{"compound": "C2H5LiO2", "space_group": "Pbca", "observed": "volume = 8.10 Å³/atom (295 K, diffraction)", "method": "r2SCAN+rVV10", "V/N [Å³/atom]": 7.8}
{"compound": "orthorhombic Y3GaSn2", "space_group": "#62", "method": "r²SCAN", "V/N [Å³/atom]": 26.5}
{"compound": "monoclinic C6H8K2O8", "space_group": "#14", "observed": "volume = 9.80 Å³/atom (297 K, diffraction)", "method": "r2SCAN+rVV10", "V/N [Å³/atom]": 9.4}
{"compound": "orthorhombic V2MnRh3", "space_group": "#65", "method": "r²SCAN", "V/N [Å³/atom]": 13.6}
{"compound": "monoclinic InTi5Te8", "space_group": "#12", "method": "r2SCAN+rVV10", "V/N [Å³/atom]": 26.2}
{"compound": "orthorhombic Ba4Nb4O11", "space_group": "#65", "method": "r²SCAN", "V/N [Å³/atom]": 14.5}
{"compound": "orthorhombic GdIn", "space_group": "#47", "observed": "GdIn (P4/mmm): volume = 26.70 Å³/atom (diffraction)", "method": "r²SCAN", "V/N [Å³/atom]": 26.9}
{"compound": "orthorhombic CaLa5Ag6", "space_group": "#65", "method": "r²SCAN", "V/N [Å³/atom]": 27.3}
{"compound": "K7AuH5", "space_group": "Cmcm", "method": "r2SCAN+rVV10", "V/N [Å³/atom]": 25.9}
{"compound": "LiCuSn2Cl6", "space_group": "R3", "method": "r2SCAN+rVV10", "V/N [Å³/atom]": 24.4}
{"compound": "NaLaRu2O8", "space_group": "P1", "method": "r²SCAN", "V/N [Å³/atom]": 13.3}
{"compound": "Mn3Fe2Ge3O12", "space_group": "Ia-3d", "observed": "volume = 11.04 Å³/atom (diffraction)", "method": "r2SCAN+U", "V/N [Å³/atom]": 11.1}
{"compound": "tetragonal Cs2SiIBr5", "space_group": "#107", "method": "r2SCAN+rVV10", "V/N [Å³/atom]": 34.3}
{"compound": "cubic HgCo2S4", "space_group": "#227", "method": "r²SCAN", "V/N [Å³/atom]": 17.1}
{"compound": "cubic TaFeOsGa", "space_group": "#216", "method": "r²SCAN", "V/N [Å³/atom]": 13.9}
{"compound": "orthorhombic Ca3CrN4", "space_group": "#62", "method": "r²SCAN", "V/N [Å³/atom]": 13.5}